HSE06 run on InAlO3 (indium aluminum oxide) [Cc], (0 1 0) surface plane, 9.1 Å thin film finished: calculated E_gap = 3.68 eV
HSE06 run on Al5PAs3Sb [Imm2] finished: calculated E_gap = 1.79 eV
PBEsol run on Cs3RbH4 (cesium rubidium hydride) [Pm-3m] finished: calculated E_gap = 1.60 eV
HSE06@PBE run on wurtzite AlN [P63mc], (11-20) surface, 7.8 Å film finished: calculated E_gap = 3.95 eV [lab value: bulk AlN (wurtzite, P63mc): band gap 6.2 eV (300 K, direct)]
HSE06@PBE run on rock-salt CaO [Fm-3m], (001) surface, 7.2 Å film finished: calculated E_gap = 4.25 eV [lab value: bulk CaO (Fm-3m): band gap 6.9 eV (direct, optical)]
PBE run on Sc3In2N5 (scandium indium nitride) [I4/mmm] finished: calculated E_gap = 0.50 eV
PBE run on CsRbAu2Se2 (cesium rubidium gold selenide), (010) film, ~11 Å thick, indexed on the ordered crystal's axes, outermost Rb replaced by Na finished: calculated E_gap = 1.41 eV
HSE06@PBE run on WMoS2Se2 [Cm], sheet, 2 layers finished: calculated E_gap = 1.79 eV [lab value: WMoS2Se2 (alloy, P63/mmc): optical gap 1.74 eV (nanostructure, UV-Vis absorbance)]
LDA run on (0 0 1)-oriented rocksalt magnesium selenide surface, 8.2 Å thin film finished: calculated E_gap = 1.77 eV [lab value: bulk MgSe (zincblende, F-43m): band gap 4.0 eV]
HSE06@PBE run on BiNbO4 [P2/c], (010) surface, 11.5 Å film finished: calculated E_gap = 4.10 eV [lab value: bulk BiNbO4 (phase not stated): band gap 2.6 eV]
HSE06@PBE run on BeSnP2 (beryllium tin phosphide), (110) film, ~10 Å thick, indexed on the ordered crystal's axes, outermost P replaced by As finished: calculated E_gap = 0.87 eV
PBE0@PBE run on (1 0 0)-oriented t-hafnium(IV) oxide surface, 8.8 Å thin film finished: calculated E_gap = 5.64 eV [lab value: bulk HfO2 (phase not stated): band gap 5.5 eV (approximate)]
PBE run on IrWO5 (iridium tungsten oxide) [Amm2], (0 1 0) surface plane, 3.9 Å thin film finished: calculated E_gap = 0.00 eV
PBE+D3(BJ) run on (1 1 1)-oriented cubic dimagnesium stannide surface, 3.9 Å thin film finished: calculated E_gap = 0.32 eV [lab value: bulk Mg2Sn (Fm-3m): band gap 0.2 eV]
PBE run on (0 0 1)-oriented Co2GeSi surface [P21], 17.8 Å thin film finished: calculated E_gap = 0.00 eV
PBE0@PBE run on (1 1 0)-oriented β-cristobalite silicon(IV) oxide surface [I-42d], 7.1 Å thin film finished: calculated E_gap = 6.22 eV [lab value: bulk SiO2 (phase not stated): band gap 9.0 eV (300 K)]
HSE06@PBE run on (11-20)-oriented Al2GaP2As surface [P3m1], 3.9 Å thin film finished: calculated E_gap = 2.73 eV
LDA run on MgGe3O4 [Amm2] finished: calculated E_gap = 1.08 eV
HSE06@PBE run on epsilon-GaTe [P-6m2], sheet, 2 layers finished: calculated E_gap = 1.38 eV [lab value: GaTe (C2/m): band gap 1.67 eV (nanostructure, 4 layers, room-temperature photoluminescence peak)]
PBEsol run on K5Cl3Br2 [Immm], (100) surface, 4.5 Å film finished: calculated E_gap = 4.43 eV
HSE06@PBE run on Sn3Ge5S3Se5 [Pm], sheet, 1 layer finished: calculated E_gap = 1.21 eV
PBE run on In4AlGa3N8 (indium aluminum gallium nitride) [Pm] finished: calculated E_gap = 0.44 eV
PBEsol run on Al2GaInSc4O12 [R3] finished: calculated E_gap = 3.64 eV
PBE run on (0 0 1)-oriented magnesium dicarbide surface [I4/mmm], 14.1 Å thin film finished: calculated E_gap = 2.23 eV